Computed values

We ran WC on CsCl-type LaIn and found that its calculated band gap is 0.00 eV.
We ran PBEsol on Li2Ba2SbBi [P-6m2] and found that its calculated band gap is 0.50 eV.
We ran AM05 on CaSiTeO6 [P312, trigonal] and found that its calculated band gap is 3.56 eV.
We ran PBEsol on AlZn2Y4Li [R-3m, rhombohedral] and found that its calculated band gap is 0.00 eV.
When SnPbAuI7 [P1] is calculated with HSEsol, the calculated band gap is 1.34 eV.
When indium antimonide (InSb) [P4/nmm, tetragonal] is calculated with HSE06+D3(BJ), the calculated band gap is 0.00 eV. Experiment gives InSb (F-43m) a band gap of 0.17 eV (298 K, direct).
We ran HSE12s+SOC on TiW4 [P-1] and found that its calculated band gap is 0.00 eV.
We ran vdW-DF3-opt1 on bismuth disulfide (BiS2) [C2/c, monoclinic] and found that its calculated band gap is 0.45 eV. Measurements on BiS2 (C2/m) find an optical gap of 1.1 eV (at an unstated temperature, by UV-Vis-NIR spectroscopy).
When SnMgP2 [I-42d, tetragonal] (+3.6% uniaxial deformation along [110], cell otherwise fixed) is calculated with HSE06, the calculated band gap is 1.87 eV.
We ran HSE06 on In2ScYN4 [I4/mmm, tetragonal] (P = 8 GPa) and found that its calculated band gap is 1.25 eV.
We ran MN12-L on monoclinic GaAlO3 and found that its calculated band gap is 4.44 eV. When GaAlO3 (alloy, R-3c) is measured, the band gap is 6.45 eV (film, XPS energy-loss onset).
When Zn3La3Si2Ge [R32, rhombohedral] is calculated with optB88-vdW, the calculated band gap is 0.00 eV.
When Cr3N [P6_322, hexagonal] (-4.5% biaxial strain parallel to (0001)) is calculated with HSE12s, the calculated band gap is 0.00 eV.
When AuMoTi2 [P4/mmm, tetragonal] is calculated with HSE06, the calculated band gap is 0.00 eV.
When chalcopyrite zinc tin phosphide [I-42d, tetragonal] is calculated with HSE06, the calculated band gap is 1.69 eV. In experiments on it, the band gap is 1.66 eV (298 K, direct).
We ran HSE06 on CaGe [Cmcm, orthorhombic] (-1.5% biaxial strain parallel to (001)) and found that its calculated band gap is 0.00 eV.